{"compound": "KTlIn2F4", "space_group": "Pm", "method": "MS0", "electron effective mass [m_0]": 0.52}
{"compound": "Sr2Cu2MgO2S2", "space_group": "I4/mmm", "method": "PBEsol", "E_f [eV/atom]": -1.79}
{"compound": "PbSi7C8", "space_group": "R3m", "method": "r2SCAN+SOC", "remark": "doubtful: it includes the strain energy of another functional's geometry", "E_f [eV/atom]": -0.01}
{"compound": "Sr3NF3", "space_group": "P21/m", "method": "r2SCAN", "calculated electronic band gap [eV]": 1.81}
{"compound": "PtRuAl2", "space_group": "Fm-3m", "method": "r2SCAN", "volume per atom [Å³ per atom]": 13.5}
{"compound": "Sc3Pt2Ga", "space_group": "Immm", "method": "PBEsol", "volume per atom [Å³ per atom]": 18.3}
{"compound": "AlPSeS2", "space_group": "C2/m", "method": "PET-OMAD-S+D3(BJ) (machine-learned potential)", "arithmetic mean of the Voigt and Reuss shear moduli [GPa]": 10.93, "E_VRH [GPa]": 28.84, "highest zone-center phonon frequency of the computed cell [cm⁻¹]": 482.3, "mixing energy relative to AlPSe3 and AlPS3 in the C2/m structure [meV/atom]": 29.54, "Hill-averaged Poisson ratio": 0.320}
{"compound": "4H-ZnS", "system": "at 2.5 GPa", "method": "G0W0+BSE", "n at 589 nm including e–h interaction": 2.476, "experiment": "ZnS (phase not stated) at ambient pressure: refractive index = 2.356 (Ag-activated)"}
{"compound": "ZrAuCu4", "space_group": "F-43m", "system": "-0.8% biaxial strain in the (111) plane", "method": "HSE06", "electronic DOS in a window of about ±0.2 eV centered on the Fermi energy [states/eV per atom]": 0.412, "strain energy [meV/atom]": 1.632, "⟨σ_∥⟩ (tension positive) [GPa]": -2.332}
{"compound": "CuCd2GaSe4", "space_group": "I-4", "system": "-3.6% biaxial strain in the (110) plane, other dimensions held", "method": "HSE06", "calculated direct band gap [eV]": 1.373, "strain energy [meV/atom]": 28.77, "⟨σ_∥⟩ (tension positive) [GPa]": -5.435}
{"compound": "C15 TiCo2", "space_group": "Fd-3m", "system": "+3.6% shear strain between [001] and [110]", "method": "MEAM (force field)", "wavenumber of the lowest-lying optical phonon at the Brillouin zone centre (negative if imaginary) [cm⁻¹]": 91.13}
{"compound": "Ti3Mo3RhCu", "space_group": "R3", "method": "PBEsol", "volume per atom [Å³ per atom]": 14.7}
{"compound": "Ba2SiS4", "space_group": "P21/m", "method": "r2SCAN", "volume per atom [Å³ per atom]": 27.3}
{"compound": "wurtzite AlAs", "space_group": "P63mc", "system": "at 1 GPa", "method": "PET-OMat-S+D3(BJ) (machine-learned potential)", "volume per atom [Å³ per atom]": 22.5, "experiment": "AlAs (F-43m) at ambient pressure: volume = 22.67 Å³/atom (diffraction)"}
{"compound": "In3As2S", "space_group": "P-3m1", "method": "r2SCAN", "E_f [eV/atom]": -0.35}
{"compound": "In2AgZn", "space_group": "P4mm", "method": "vdW-DF2", "remark": "doubtful", "mean Fermi speed [10⁵ m/s]": 8.322}